At the PBE+U level, MnSO4 in Cmcm shows an E_form of -2.04 eV atom⁻¹. Experiment gives it a formation enthalpy of -254.6 kcal/mol, or -1.8401 eV/atom (298 K, evaluated from literature data).
According to mBJ, CdZn4S5 (cadmium zinc sulfide) in P3m1 (-2% biaxial strain in the (0001) plane) has a calculated direct gap E_g,dir of 2.629 eV. Measurements on CdZn4S5 (alloy, F-43m) find a band gap of 3.25 eV (film, 190 nm, optical absorption).
According to PET-MAD-S 1.6 (machine-learned potential), C1 Ge3 Si3 Sn1 in Cm (+3% biaxial strain in the (001) plane) has a V/N of 20.4 Å^3/atom.
According to rev-vdW-DF2, PbSnSe2 (lead tin selenide) in P4mm has a density of 7.181 g/cm3, a mean nearest-neighbour distance of 2.920 Å, a lattice constant a of 5.232 Å, a unit-cell parameter c of 4.087 Å and a mean distance d_avg of the 4 nearest atoms from the Se site of 2.947 Å.
At the PET-OMat-S (machine-learned potential) level, FeB2 in P6/mmm shows a V/N of 7.3 Å^3/atom. Experiment gives FeB2 (P6/mmm) a volume of 8.12 Å³/atom (diffraction).
According to PBEsol, HfZr2TiO8 (hafnium zirconium titanium oxide) in C222 (+2.4% biaxial strain in the (001) plane) has a V/N of 13.6 Å^3/atom.
According to PET-OMat-S+D3(BJ) (machine-learned potential), Ge1 N4 Si2 in P21/m (+3.6% shear strain between [100] and [010]) has an energy difference ΔE with respect to the unstrained lattice of 3.576 meV atom⁻¹ and a shear stress of 2.918 GPa.
According to PBEsol, Ruddlesden–Popper Li2SrNb2O7 in I4/mmm (+1% biaxial strain in the (001) plane) has a lattice constant a of 3.988 Å, a unit-cell parameter c of 17.75 Å, a density of 4.697 g/cm3, a mean nearest-neighbour distance of 2.033 Å, a shortest Sr nearest-neighbour distance of 2.744 Å and a longest Sr–X distance (X = first-shell neighbor) of 2.820 Å. In experiments on unstrained Li2SrNb2O7 (I4/mmm), a = 3.958, c = 18.011 Å (diffraction).